DFT results

With PET-MAD-S 1.6 (machine-learned potential), we obtain for the (11-20) surface of Cd2SSe in R-3m (5.9 Å film) an E_surf of 0.78 J m-2. With PBEsol, we obtain for a S substitutional on Cl in tetragonal Fe2AsCl in P4mm (S doping level: 12.5%) an average DOS within approximately ±0.4 eV of the Fermi level of 0.568 states/eV per atom, a spin polarization near E_F of -0.95 %, a net spin magnetization integrated over the cell of 35.2 μB and a largest atomic spin magnetic moment of 2.251 μB. Calculations on tetragonal YAl3N4 (yttrium aluminum nitride) in I4/mmm with r2SCAN yield a computed electronic band gap of 2.64 eV. With PBEsol, we obtain for a neutral missing In atom in hexagonal In2AlGaO6 (indium aluminum gallium oxide) in P-6m2 (cell size N_atoms = 30) a net spin magnetization integrated over the cell of 2.998 μB and a largest atomic spin magnetic moment of 0.295 μB. Calculations on the (110) surface of β-HgS in F-43m (8.3 Å film) with r²SCAN+rVV10 yield an electron affinity (EA) of 4.81 eV. Calculations on orthorhombic NiPdGeSi(100) surface in Pmn21 (t_film = 7.0 Å) with RPBE yield an average DOS within approximately ±0.2 eV of the Fermi level of 0.383 states/eV per atom. Calculations on zinc-blende ZnTe with PBE yield an average volume per atom of 29.3 Å³/atom. Experimentally, it has a volume of 28.22 Å³/atom (diffraction). With PBEsol, we obtain for monoclinic Ti3ZrS4O4 in Cm (remark: doubtful) a hole effective mass (harmonic mean over directions) of 2.314 m_e. With PBE+D3(BJ), we obtain for orthorhombic GeSiO4(010) surface in Cmmm (t_film = 6.1 Å) an electron affinity (EA) of 5.38 eV. With r2SCAN, we obtain for tetragonal Pb3SnS4 (lead tin sulfide) in P4/mmm a computed energy gap between occupied and unoccupied states of 0.105 eV. With LDA, we obtain for a (001) thin film of manganese monoboride (~8 Å thick) an average DOS within approximately ±0.2 eV of the Fermi level of 0.748 states/eV per atom, a spin polarization near E_F of 31.17 % and a largest atomic spin magnetic moment of 2.173 μB. Calculations on B1 scandium nitride with PBEsol yield an average volume per atom of 11.2 Å³/atom. In the lab, ScN (Fm-3m) shows a volume of 11.46 Å³/atom (diffraction).